Computed values

According to r2SCAN, bismuth (Bi) (P4/nmm, tetragonal) (remark: doubtful) has a V/N of 34.5 Å³ per atom. In the lab, Bi (R-3m) shows a volume of 35.07 Å³/atom (78 K, diffraction).
At the LAK level, marcasite ruthenium diphosphide shows a V/N of 15.0 Å³ per atom. In the lab, it shows a volume of 14.42 Å³/atom (diffraction).
At the r2SCAN level, Al6NP3Sb2 (P3m1, trigonal) shows a V/N of 21.4 Å³ per atom.
At the PBEsol level, Li3Al2 (R-3m) shows a V/N of 16.1 Å³ per atom.
According to PBE, Pt8GeSi7 (Pm, monoclinic) (+1.2% biaxial strain in the (001) plane) has a V/N of 15.8 Å³ per atom.
According to PBE, alarsite (aluminum arsenate) (+3% biaxial strain in the (0001) plane) has a V/N of 15.3 Å³ per atom. Experiment gives unstrained AlAsO4 (P3121) a volume of 13.66 Å³/atom (diffraction).
At the LAK level, fluorite-type ruthenium(IV) oxide (at 6 GPa) shows a V/N of 9.4 Å³ per atom. Experimentally, RuO2 (P42/mnm) at ambient pressure has a volume of 10.45 Å³/atom (diffraction).
At the TPSS level, high quartz (silica) (at 2.5 GPa) shows a V/N of 13.7 Å³ per atom. When SiO2 (P6222) at ambient pressure is measured, the volume is 13.23 Å³/atom (diffraction).
At the r2SCAN+rVV10 level, GaB2N2P (Amm2, orthorhombic) shows a V/N of 13.1 Å³ per atom.
At the r2SCAN level, Cs2PtH3F3 (Fmm2, orthorhombic) shows a V/N of 19.4 Å³ per atom.
According to MACE-MPA-0 (machine-learned potential), CsRbCl2 (cesium rubidium chloride) (P-3m1, trigonal) (+2% biaxial strain in the (0001) plane) has a V/N of 41.2 Å³ per atom.
At the optB88-vdW level, SiGe (Cm, monoclinic) shows a V/N of 23.1 Å³ per atom.
According to PBEsol, GeSiC (P3m1, trigonal) has a V/N of 13.8 Å³ per atom.
At the GFN1-xTB (tight binding) level, AgCuCl2 (silver copper chloride) (R-3m, rhombohedral) (at 4 GPa) shows a V/N of 18.0 Å³ per atom.
At the WC level, 2H-silicon carbide shows a V/N of 10.4 Å³ per atom. As measured, SiC (P63mc) has a volume of 10.34 Å³/atom (diffraction).
According to PBE, the Co-Pt compound CoPt (Pm-3m, cubic) has a V/N of 13.7 Å³ per atom. When CoPt (P4/mmm) is measured, the volume is 13.34 Å³/atom (diffraction).
At the r2SCAN level, SnGeS3Se (Ima2, orthorhombic) shows a V/N of 22.6 Å³ per atom.
At the PBEsol level, NaNbO3 (Amm2) shows a V/N of 12.4 Å³ per atom. Measurements on NaNbO3 (Pbcm) find a volume of 11.88 Å³/atom (diffraction).
At the revPBE level, LuGa2AlO6 (lutetium gallium aluminum oxide) (R3, rhombohedral) shows a V/N of 10.8 Å³ per atom.
According to r2SCAN, diopside (calcium magnesium metasilicate) (-1% biaxial strain in the (001) plane) has a V/N of 10.8 Å³ per atom. Experiment gives unstrained CaMgSi2O6 (C2/c) a volume of 10.98 Å³/atom (diffraction).
At the rev-vdW-DF2 level, TaSi4C4Sn (R3m, rhombohedral) shows a V/N of 12.8 Å³ per atom.
At the MACE-MPA-0 (machine-learned potential) level, TaNb2N3 (tantalum niobium nitride) (P-3m1, trigonal) (at 10 GPa) (remark: doubtful: it relaxed to a cell whose proportions differ from the given one's by over 8%) shows a V/N of 10.7 Å³ per atom.
At the PET-MAD-S 1.6 (machine-learned potential) level, La2I3Br3 (P-6, hexagonal) shows a V/N of 35.3 Å³ per atom.
At the PBE level, GaB2As3 (Imm2) shows a V/N of 16.8 Å³ per atom.